Calculated properties

compound & symmetry & system & method & remark & result & experiment \\
\hline
monoclinic Cu₂WO₄ & #5 & - & r²SCAN & - & volume 12.6 Å³ per atom & Cu2WO4 (P1): volume = 12.58 Å³/atom (diffraction) \\
orthorhombic Be₁₁CrSe₁₂(101) slab & #43 & - & r²SCAN & perhaps lowered by a distortion & surface energy 0.14 J/m² & - \\
tetragonal Al₄Si & #87 & - & r²SCAN & - & mean energy of a set of vacancies 0.52 eV & - \\
6H-CsCdCl₃ & - & - & r2SCAN+rVV10 & - & volume 28.9 Å³ per atom & volume = 29.21 Å³/atom (diffraction) \\
ZrGe7O16 & Immm & (100) surface & r²SCAN & - & surface energy 0.99 J/m² & - \\
Sc13Ru7IrPt6Si & P1 & - & r²SCAN & - & shear modulus 73 GPa; Young's modulus 191 GPa & - \\
TiFe4Si3 & Im-3m & - & r²SCAN & - & formation energy -0.41 eV per atom & - \\
rhombohedral La₅Th₃Ge₆ & #146 & - & r²SCAN & - & bulk modulus 64 GPa & - \\
chalcopyrite CuGaTe₂ & - & - & HSE06 & - & theoretical band gap 1.33 eV & band gap = 1.24 eV (chalcopyrite) \\
Sr10As2Se7 & P21/c & (12-1) surface & r²SCAN & perhaps lowered by a distortion & surface energy 0.62 J/m² & - \\
tetragonal PrIrSi & #129 & - & r²SCAN & - & volume 21.3 Å³ per atom & - \\
Ag8Al & I4/mmm & - & r²SCAN & - & magnetic moment 0.00 μB per atom & - \\
orthorhombic Ac₂SiO₄Te & #57 & - & HSE06 & - & theoretical band gap 3.46 eV & - \\
triclinic Zn₁₁InTe₈Se₄ & #1 & - & r2SCAN+rVV10 & - & theoretical band gap 0.39 eV & - \\
tetragonal InN(100) slab & #136 & - & r²SCAN & - & surface energy 1.05 J/m² & - \\
Bi4Ti3O12 & Pc & - & r²SCAN & - & shear modulus 53 GPa; Young's modulus 132 GPa & - \\
hexagonal VReSi₄ & #181 & - & r²SCAN & - & density 7.67 g/cm³; energy above competing phases 32 meV/atom; cohesive energy 5.55 eV/atom & - \\
CoNi24Bi15S16 & Pm & - & r2SCAN+rVV10 & - & density 8.51 g/cm³; cohesive energy 4.06 eV/atom; states at Fermi level 0.33 per eV per atom & - \\
Mn15O16 & I41/amd & - & r2SCAN+U & - & largest atomic moment 4.24 μB; magnetisation 0.10 T; lead of parallel spins over the best other order -59 meV per magnetic atom & - \\
orthorhombic La₃Ir₂Zn(100) slab & #62 & - & r²SCAN & on (100), O next to La, H to Ir and La & barrier to splitting adsorbed H2O in r2SCAN 0.07 eV; transition-state energy for splitting H2O in r2SCAN -0.58 eV & - \\
orthorhombic ScZr₂Ge₃(103) slab & #63 & - & r²SCAN & - & work function 4.11 eV & - \\
tetragonal Ru₄Zn₂Si₃(001) slab & #139 & - & r²SCAN & - & surface energy 1.00 J/m² & - \\
monoclinic Be₂Sc₂Al₄O₁₁ & #15 & - & r²SCAN & - & theoretical band gap 5.07 eV & - \\
monoclinic CuGaSe₂ & #10 & - & HSE06 & - & theoretical band gap 1.37 eV & CuGaSe2 (chalcopyrite, I-42d): band gap = 1.66 eV \\